[HSE] BaCuCrAs2 (I-4m2), (100) surface, 4.1 Å film: magnetic moment = 0.60 μ_B/atom
[OFR2] fct PtCo: magnetic moment = 1.12 μ_B/atom; vs experiment: net moment 1.2 μB/atom
[GGA-PBEsol] intermetallic SrNi3 (R-3m): magnetic moment = 0.19 μ_B/atom
[GGA-PBEsol] intermetallic CrAl2(001) (I4_1/amd), film thickness 5.8 Å: magnetic moment = 0.84 μ_B/atom
[r²SCAN] MnTlAsI6 (P312): magnetic moment = 0.56 μ_B/atom
[GGA-PBEsol] intermetallic VFePtPd(100) (I-4m2), film thickness 7.5 Å (remark: doubtful): magnetic moment = 0.29 μ_B/atom
[HSE] intermetallic PrCu2Sn2 (P4/nmm): magnetic moment = 0.41 μ_B/atom
[BEEF-vdW] intermetallic Sc5MnCu4(110) (P4/mmm), film thickness 9.0 Å (remark: doubtful): magnetic moment = 0.25 μ_B/atom
[HSE] Sr2CoPtO6 (I4/m), (100) surface, 7.9 Å film: magnetic moment = 0.37 μ_B/atom
[HSE] intermetallic Ni7Cu3(100) (C2/m), film thickness 12.3 Å: magnetic moment = 0.58 μ_B/atom
[r²SCAN] intermetallic Ti5Tl3 (Cmmm): magnetic moment = 0.15 μ_B/atom
[r²SCAN] intermetallic Fe2PtNi4(010) (Cm), film thickness 3.9 Å: magnetic moment = 1.43 μ_B/atom